r2SCAN+U run on uranium monoxide in No. 166 finished: maximum local moment m_max = 2.33 μB, net magnetization = 0.00 T, abs((N_↑ − N_↓)/(N_↑ + N_↓)) at E_F = 0.0 %, E(lowest non-FM order) − E(FM) = -84 meV per magnetic atom
r2SCAN run on ZrGa in I41/amd finished: volume = 19 Å³ per atom; vs observed: volume = 19.20 Å³/atom (diffraction)
r2SCAN run on titanium copper germanide TiCuGe in No. 62 finished: formation energy from the elements = -0.5 eV atom⁻¹
r2SCAN run on lithium rhodium silicide LiRh2Si in No. 225 finished: volume = 12 Å³ per atom
HSE06 run on CsNa2H2F in Immm finished: calculated energy gap = 3.8 eV
PBE run on intermetallic Hf2NiCu in No. 6, treated as non-magnetic finished: shear modulus = 44 GPa, elastic modulus (E) = 120 GPa
r2SCAN+rVV10 run on hafnium molybdenum iodide HfMoI7 in No. 12 finished: net spin moment = 0.0 Bohr magnetons per atom
r2SCAN run on barium cobaltite in No. 166 finished: density = 6.47 g/cm³, E_compound − E_competing phases = 61 meV atom⁻¹, cohesive energy E_c = 5.05 eV atom⁻¹, D(E_F) = 0.51 per eV per atom; vs observed: BaCoO3 (BaNiO3 type, P63/mmc): density = 6.1 g/cm³
HSE06 run on copper diphosphide in No. 14 finished: calculated energy gap = 1.6 eV; vs observed: band gap = 1.55 eV (optical absorption edge at room temperature)
HSE06 run on cesium copper tantalum sulfide Cs2CuTaS4 in No. 70 finished: formation energy from the elements = -1.3 eV atom⁻¹
PBE run on gadolinium cobalt silicide GdCoSi3 in No. 107 finished: density = 6.29 g/cm³, E_compound − E_competing phases = -46 meV atom⁻¹, cohesive energy E_c = 5.16 eV atom⁻¹, D(E_F) = 0.36 per eV per atom
r2SCAN run on manganese iron ruthenium germanide Mn2FeRuGe2 in No. 115 finished: net spin moment = 0.0 Bohr magnetons per atom
r2SCAN run on manganese cobalt antimonide Mn3CoSb2 in No. 160 finished: density = 7.21 g/cm³, cohesive energy E_c = 3.41 eV atom⁻¹, D(E_F) = 0.31 per eV per atom
r2SCAN run on CuFe3S5 in P1 finished: density = 3.65 g/cm³, E_compound − E_competing phases = 33 meV atom⁻¹, cohesive energy E_c = 4.13 eV atom⁻¹
r2SCAN+U run on neodymium manganese rhenium oxide NdMnReO6 in No. 33 (remark: 4f moments left out) finished: net spin moment = 0.0 Bohr magnetons per atom
PBE run on double perovskite calcium orthotellurate finished: calculated min. direct gap = 3.57 eV